Q: What does r2SCAN give for ordered Ge0.5Si0.5S2 (P21/c, monoclinic)?
A: The volume is 26.1 Å³/atom.

Q: What does r2SCAN give for the (101) surface of Sr3Pt2Ga (Pnma)?
A: The work function is 2.43 eV.

Q: What does RPBE give for Pd8Au2Al (C2/m)?
A: The adsorption energy of H by RPBE is -0.47 eV, the adsorption energy of S by RPBE is -1.173 eV and the adsorption energy of H less that of S by RPBE is 0.71 eV.

Q: What does r2SCAN give for La6BiSe3 (P21/m, monoclinic)?
A: The energy of formation is -1.52 eV/atom.

Q: What does r2SCAN give for the (001) surface of Mn3Fe13 (Amm2, orthorhombic)?
A: The surface energy is 2.15 J/m2.

Q: What does r2SCAN+U+rVV10 give for the (111) surface of ferrous oxide (C2/c, monoclinic)?
A: The surface energy is 1.11 J/m2.

Task: estimate the RPBE result for the (110) surface of Ga4Bi3As (P-43m) (remark: on the Ga2BiAs side of (110), C nearest to Ga, O to Bi and Ga).
Answer: energy of CO2's fragments side by side in RPBE 1.35 eV

Task: estimate the r2SCAN+rVV10 result for K3Au3Sb2 (R-3m, rhombohedral).
Answer: energy of the cheapest swap of two unlike atoms 1.52 eV

Q: What does the RPA on the rivals' mixture (on r2SCAN's orbitals) give for MgCl6 (P-1, triclinic)?
A: The energy above the rivals' mixture by the RPA is 60 meV per atom.

Q: What does r2SCAN+rVV10 give for IrTeI (Pmmn, orthorhombic)?
A: The net moment is 0.00 μB/atom.

Q: What does r2SCAN+rVV10 give for BaS2 (I4/mcm)?
A: The calculated least direct gap is 2.05 eV.

When Ba2Nd2Fe4O11 (Pmna) is measured, the volume is 12.74 Å³/atom (diffraction).
Task: estimate the r2SCAN+U result for Ba2Nd2Fe4O11 (Cmmm).
Answer: volume 12.8 Å³/atom

Experimentally, Cr2O3 (R-3c) has a bulk modulus of 232.5 GPa.
Task: estimate the r2SCAN+U result for corundum-type chromic oxide.
Answer: bulk modulus 233 GPa

Task: estimate the HSE06 result for lanarkite (dilead oxide sulfate).
Answer: calculated least direct gap 4.50 eV and calculated band gap with spin-orbit coupling 4.16 eV

Task: estimate the r2SCAN+rVV10 result for GeBr2F2 (C2/c).
Answer: density 3.74 g/cm³, energy above competing phases 19 meV/atom and cohesive energy 3.36 eV/atom

Task: estimate the r2SCAN result for NiAl15Sn8O32 (P1, triclinic).
Answer: density 4.05 g/cm³, energy above competing phases 132 meV/atom and cohesive energy 5.70 eV/atom

Task: estimate the r2SCAN result for interstitial He in L12 ScGa3 (Pm-3m) (remark: in a cell of 16 atoms).
Answer: volume that one added He atom takes up 8.8 Å³

Q: What does r2SCAN+rVV10 give for the (11-20) surface of Cd3In2Se6 (R3, rhombohedral)?
A: The surface energy is 0.46 J/m2.

Task: estimate the RPBE result for the (211) surface of LaNi4As2 (P42/mnm, tetragonal).
Answer: adsorption energy of H by RPBE -0.55 eV, adsorption energy of CH3 by RPBE 0.73 eV and adsorption energy of H less that of CH3 by RPBE -1.28 eV

Q: What does r2SCAN+rVV10 give for Ba2InSbSe5 (Cmc21, orthorhombic)?
A: The energy of formation is -1.40 eV/atom.

Q: What does r2SCAN give for the (130) surface of SrNi5As3 (Cmcm) (no spin)?
A: The surface energy is 1.16 J/m2.

Task: estimate the r2SCAN result for the (001) surface of Ba2Nb5O9 (P4/mmm) (remark: on the BaO side of (001), next to Ba and O).
Answer: barrier to splitting gaseous H2 in r2SCAN 0.271 eV, energy of H2's fragments side by side in r2SCAN 0.26 eV and transition-state energy for splitting H2 in r2SCAN 0.27 eV

Q: What does r2SCAN give for interstitial Cd in MgSi23 (Pm-3n)?
A: The binding energy of one added Cd atom is -0.27 eV, the volume that one added Cd atom takes up is 0.0 Å³ and the change of the cell's net moment with one Cd atom added is 0.00 μB.

Q: What does r2SCAN give for ScHf6N (C2/c, monoclinic)?
A: The net moment is 0.00 μB/atom.